TiO2(B) (C2/m), (001) surface, 12.5 Å film
functional: PBE
ionization energy: 6.90 eV
measured: TiO2 (P42/mnm): ionisation energy 7.36 eV (single crystal, (001) face, photoelectron spectroscopy)

GaAlSb2 (R3m), (11-20)-oriented surface, film thickness 6.5 Å
functional: PBE
remark: doubtful: it includes the strain energy of another functional's geometry
surface energy: 0.51 J/m2

lithium oxide (Fm-3m), (311)-oriented surface, film thickness 12.6 Å
functional: PBE
computed smallest direct gap: 2.872 eV

MgBi, (11-20)-cut slab, around 9 Å in thickness
functional: PBE
work function: 3.61 eV

MgZn2S3 (Cm), (010)-oriented surface, film thickness 5.7 Å
functional: PBE
electron affinity: 3.03 eV

HfPtS2Se2 (Pm), sheet, 1 layer
functional: MACE-MPA-0+D3(BJ) (machine-learned potential)
energy of formation: -0.76 eV/atom

MgHgSe2 (P-4m2), Sb substituting for Se, 1 in 16
functional: PBE+D3(BJ)
substitution energy: 2.31 eV

GeSi7 (P-43m), neutral missing Si atom (next to 1 Ge and 3 Si), Ge-rich limit, 32-atom supercell
functional: PBEsol
remark: doubtful: it includes the strain energy of another functional's geometry
defect formation energy: 3.63 eV

In3GaAl2As6 (P3m1), neutral H interstitial, 36-atom supercell
functional: r2SCAN
largest shift of a host atom: 0.569 Å

WMoSi4 (P4/mmm), (110) surface, 6.8 Å film
functional: r2SCAN
work function: 4.24 eV

tin disulfide (I-42d), (110)-oriented surface, film thickness 8.7 Å
functional: rVV10
computed smallest direct gap: 1.490 eV
measured: bulk SnS2 (CdI2 type (C6), P-3m1): smallest direct gap 2.88 eV (direct transition, optical absorption)

MgCd4STe4 (Cm)
functional: r2SCAN
shortest distance between two atoms: 2.560 Å

GeSb2SeTe3 (R3m), 2D form, 1L
functional: rev-vdW-DF2
remark: doubtful
electron affinity: 4.33 eV

tungsten disulfide, 2D form
functional: PBEsol
ionization energy: 5.74 eV

Zn2CdSb2P4 (P-42m)
functional: optB88-vdW
remark: doubtful: the cell and its end members may not have kept one structure
energy of mixing from Zn3Sb2P4 and Cd3Sb2P4 in the P-43m structure: -6.778 meV/atom

Li2HCl (R-3m), (10-10) surface, 5.8 Å film
functional: MACE-MPA-0 (machine-learned potential)
surface energy: 0.18 J/m2

PtNiGe2 (Pmn21)
functional: PBE
energy of formation: -0.35 eV/atom

hafnium(IV) nitride (I41/amd), In replacing Hf (4-fold site), 1 of 12 replaced
functional: LAK
remark: doubtful: it includes the strain energy of another functional's geometry
substitution energy: 5.39 eV

wolframite-type ScTaO4 (P2/c)
functional: WC
computed band gap: 4.03 eV

TaMoS2Se2 (P-6m2), neutral Se-on-Mo antisite defect, 24-atom cell, chemical potentials of the pure elements
functional: PBE
remark: doubtful: it includes the strain energy of another functional's geometry
defect formation energy: 5.03 eV

In2PSb (P3m1), (11-20)-oriented surface, film thickness 8.9 Å
functional: revPBE+D3(BJ)
electron affinity: 3.61 eV

indium, (001)-cut slab, ca. 9 Å thick, outermost indium exchanged for aluminum
functional: PBEsol
remark: doubtful
work function: 4.00 eV

MgCd2Zn2Te5 (R3m), (11-20)-oriented surface, film thickness 8.9 Å
functional: LDA
remark: doubtful: it includes the strain energy of another functional's geometry
surface energy: 0.40 J/m2

VTiMo2N4 (P-3m1), O replacing N (next to 3 Mo and 3 V), O doping level: 25%
functional: r2SCAN
density of states within about 0.4 eV of the Fermi level: 0.542 states/eV per atom